Formula	Space group	Case	Method	Remark	Result	measured
BiCs2F6In	No. 225	-	LDA	without LO-TO splitting	maximum zone-center phonon frequency (no LO-TO splitting) 428 cm^-1	-
h-BN	-	-	GFN1-xTB (tight binding)	-	C33 10.64 GPa; C44 0.71 GPa; isotropic Poisson ratio (VRH) 0.240	C33 35.6 GPa (hexagonal), C44 7.7 GPa (hexagonal layered, inelastic x-ray scattering), Poisson's ratio 0.23 (hexagonal)
WO3	P4/nmm	-1.6% biaxial strain in the (001) plane	LDA	-	strain energy E_s 11.26 meV/atom; average in-plane normal stress (+ tensile, − compressive) -7.635 GPa	-
Hf2SnGeO8	Immm	+0.5% biaxial strain in the (100) plane	r2SCAN	-	atomic volume 11.7 Å3/atom	-
CsGeClI2	Pmmm	-	PBE	without LO-TO splitting	maximum zone-center phonon frequency (no LO-TO splitting) 137 cm^-1	-
HfO8TiZr2	No. 6	(100) biaxial strain, ε_∥ = -2.25%, ε_⊥ = 0	PET-OMat-S+D3(BJ) (machine-learned potential)	-	strain energy E_s 15.66 meV/atom; average in-plane normal stress (+ tensile, − compressive) -10.41 GPa	-
Ag2BiHg	No. 216	-	PBE+D3(BJ)	-	softest optical mode frequency at q = 0 (negative if unstable) 57.31 cm^-1	-
HfSi4Ti3	No. 47	pressurized to 5 GPa	LDA	-	atomic volume 14.1 Å3/atom	-
β-AlCo	-	-	LDA	-	density ρ 6.554 g/cm3; avg. NN distance r_NN 2.418 angstrom; unit cell dimension a 2.792 angstrom; mean distance between the cobalt site and the 8 closest atoms 2.418 angstrom	density 6.04 g/cm³ (given as specific gravity), a = 2.88 Å (β, B2, CsCl type, phase in Co-Al-W alloys)
WTe2	-	sheet, +0.8% uniaxial strain in its plane, at right angles to a shortest lattice vector	Stillinger-Weber (force field)	-	strain energy E_s 0.612 meV/atom; uniaxial stress as force per unit width (positive for tension) 0.663 N/m	-
NbO6Sr2Ti	No. 123	+1.5% (001) biaxial strain	revTPSS	-	calculated E_gap 0.00 eV	-
Cu3Ni3Sn2	No. 38	-1.2% (100) biaxial strain	PBE	-	density of electronic states g(E) within roughly 0.2 eV on either side of the Fermi level 0.547 states/eV per atom; strain energy E_s 2.833 meV/atom; average in-plane normal stress (+ tensile, − compressive) -2.634 GPa	-
WCrSe4	P-6m2	+3% shear strain between [1-100] and [0001]	rev-vdW-DF2	-	strain energy E_s 0.857 meV/atom; σ_shear 0.450 GPa	-
BiCuO2	No. 156	-	GW (G₀W₀@PBE)	-	calculated smallest direct gap 1.474 eV	-
Br3CsCu	No. 20	(010) biaxial strain, ε_∥ = -1.5%, ε_⊥ = 0	r2SCAN	-	strain energy E_s 1.690 meV/atom; average in-plane normal stress (+ tensile, − compressive) -0.522 GPa	-
S7SeW4	No. 8	-	r2SCAN+D3(BJ)	-	minimum first-shell coordination distance d_min of Se 2.522 angstrom; distance from selenium to the furthest atom in its first coordination sphere 2.526 angstrom	-
L12 Cu3Pd	No. 221	(001) biaxial strain, ε_∥ = +2%, ε_⊥ = 0	PET-OMat-S (machine-learned potential)	-	softest optical mode frequency at q = 0 (negative if unstable) 128.1 cm^-1	-
cubic diamond (C)	-	-	GW (G₀W₀@LDA)	-	calculated E_gap 5.63 eV	band gap 5.4 eV (diamond, 298 K)
HfO4Si	No. 65	-1.2% (001) biaxial strain	PET-MAD-S 1.6 (machine-learned potential)	-	softest optical mode frequency at q = 0 (negative if unstable) 140.2 cm^-1	-
RbOH	P21/m	-	r2SCAN	-	hole effective mass (harmonic mean over directions) 2.027 m0	-
O12PbSb4Zn	No. 162	-	vdW-DF-C09	-	calculated E_gap 1.84 eV	-
InO6Sc3	No. 8	-	SevenNet-l3i5 (machine-learned potential)	-	atomic volume 12.7 Å3/atom	-
KSnO3	P4mm	+3.6% shear strain between [100] and [001]	LDA	-	density of electronic states g(E) within roughly 0.2 eV on either side of the Fermi level 0.988 states/eV per atom	-
C5WZr4	No. 166	+1% (0001) biaxial strain	vdW-DF-C09	-	density of electronic states g(E) within roughly 0.2 eV on either side of the Fermi level 0.246 states/eV per atom; strain energy E_s 4.353 meV/atom; average in-plane normal stress (+ tensile, − compressive) 5.349 GPa	-